DFT results

We ran PBEsol on AsBi$_{3}$Pb$_{2}$Zn$_{2}$ (C2, No. 5) and found that its E$_{form}$ is 0.2 eV/atom.
We ran r2SCAN+SOC on Se$_{5}$Sn$_{6}$Te (C2/m, No. 12) (remark: doubtful: it includes the strain energy of another functional's geometry) and found that its E$_{form}$ is -0.4 eV/atom.
We ran PBEsol on CSi (Imm2, No. 44) and found that its E$_{form}$ is 0.4 eV/atom. In experiments on CSi (F-43m), the formation enthalpy is -0.379 eV per atom (give or take 0.033, at 298 K).
When NbRuSi (P4/nmm, No. 129) is calculated with TPSS, the E$_{form}$ is -0.6 eV/atom.
When AuFRb$_{2}$ (R$\bar{3}$m, No. 166) is calculated with PBEsol, the E$_{form}$ is -1.3 eV/atom.
When AuNa$_{3}$O (Pm$\bar{3}$m, No. 221) is calculated with BLYP+D3(BJ), the E$_{form}$ is -1.2 eV/atom.
When FeCo2In4 (I4/mmm) is calculated with PBEsol (remark: doubtful), the E$_{form}$ is 0.1 eV/atom.
We ran rMS-RPBEl on Al$_{2}$CTe (I$\bar{4}$2d, No. 122) and found that its E$_{form}$ is -0.2 eV/atom.
We ran rev-vdW-DF2 on VRuPtAu (Pmmm) and found that its E$_{form}$ is -0.1 eV/atom.
When O$_{5}$STi$_{3}$ (P31m, No. 157) is calculated with SCAN+rVV10, the E$_{form}$ is -3.0 eV/atom.
We ran LAK on ordered TaW$_{0.5}$Mo$_{0.5}$P$_{2}$ (Amm2, No. 38) (remark: doubtful: it includes the strain energy of another functional's geometry) and found that its E$_{form}$ is -0.7 eV/atom.
We ran PBEsol on SrPbBrCl3 (Pmm2) and found that its E$_{form}$ is -1.8 eV/atom.
We ran MACE-MPA-0 (machine-learned potential) on AgAuLa$_{2}$O$_{6}$ (Pm, No. 6) and found that its E$_{form}$ is -2.0 eV/atom.
When orthorhombic PtSi (Pnma) is calculated with r2SCAN, the E$_{form}$ is -0.7 eV/atom. As measured, PtSi (Pnma) has a formation enthalpy of -120 kJ/mol (298.15 K).
When inverse Heusler Mn2FeAl (F-43m) is calculated with LDA (remark: doubtful), the E$_{form}$ is -0.2 eV/atom.
We ran HSE06 on Cu$_{2}$HfSi$_{2}$ (I4/mmm, No. 139) (remark: doubtful: it includes the strain energy of another functional's geometry) and found that its E$_{form}$ is -0.4 eV/atom.
When CHgN$_{2}$ (P2$_{1}$/c, No. 14) is calculated with r2SCAN+rVV10, the E$_{form}$ is 0.4 eV/atom. In experiments on CHgN2 (phase not stated), the formation enthalpy is 276 kJ/mol (298 K).
We ran vdW-DF-cx on BeTe (Fm$\bar{3}$m, No. 225) and found that its E$_{form}$ is 0.1 eV/atom.
When HfVF6 (Fm-3m) is calculated with HSE06, the E$_{form}$ is -3.7 eV/atom.
We ran LDA on AlC$_{4}$Hf$_{2}$Nb (Pmmm, No. 47) and found that its E$_{form}$ is -0.5 eV/atom.
We ran AM05 on Cu$_{2}$PdSc$_{2}$ (I4/mmm, No. 139) (remark: doubtful: it includes the strain energy of another functional's geometry) and found that its E$_{form}$ is -0.5 eV/atom.
We ran r2SCAN+D3(BJ) on ScZnRhO4 (Imma) and found that its E$_{form}$ is -2.2 eV/atom.
When BrF$_{2}$K$_{3}$ (Immm, No. 71) is calculated with LDA (remark: doubtful: it includes the strain energy of another functional's geometry), the E$_{form}$ is -2.6 eV/atom.
When BaF$_{6}$Ti (R$\bar{3}$m, No. 166) is calculated with TM, the E$_{form}$ is -3.8 eV/atom.